{"formula": "rhombohedral Al1 In1 N4 Sc2", "sg": "R3m", "case": "+0.5% (0001) biaxial strain", "xc": "GGA-PBEsol", "CBM effective mass [m0]": 0.44}
{"formula": "trigonal ordered GaAs0.5Sb0.5", "sg": "P3m1", "xc": "PET-OMat-S+D3(BJ) (machine-learned potential)", "compression modulus [GPa]": 57}
{"formula": "α-quartz silica", "sg": "P3_221", "case": "-2% strain applied along the [0001] axis", "xc": "Vashishta (force field)", "V/N [Å³ per atom]": 12.5, "expt.": "unstrained SiO2 (P3121): volume 12.58 Å³/atom (diffraction)"}
{"formula": "YTiO3", "sg": "Pm-3m", "xc": "GGA-PBE", "V/N [Å³ per atom]": 11.7, "expt.": "YTiO3 (Pnma): volume 11.47 Å³/atom (127 K, diffraction)"}
{"formula": "monoclinic ordered NiGe0.25Si0.75", "sg": "Pm", "xc": "GGA-PBE", "lattice parameter along the a axis [Å]": 5.257, "lattice parameter b [Å]": 3.364, "cell length c [Å]": 5.702, "calculated density [g/cm3]": 6.450, "mean nearest-neighbor separation [Å]": 2.304, "β (conventional cell) [°]": 90.06}
{"formula": "cubic Cd1 Cu1 Eu1 Pd1", "sg": "F-43m", "xc": "MACE-MPA-0 (machine-learned potential)", "C11 [GPa]": 68.27, "C12 [GPa]": 52.83, "C44 [GPa]": -8.53}
{"formula": "In3AlN4", "sg": "P-43m", "xc": "HSE", "calculated minimum direct band gap [eV]": 1.510}
{"formula": "tetragonal O6 Pb1 Sr1 Ti2", "sg": "P4/mmm", "case": "-2% strain applied along the [001] axis", "xc": "r²SCAN", "remark": "doubtful", "directionally averaged hole effective mass (harmonic mean) [m0]": 1.633}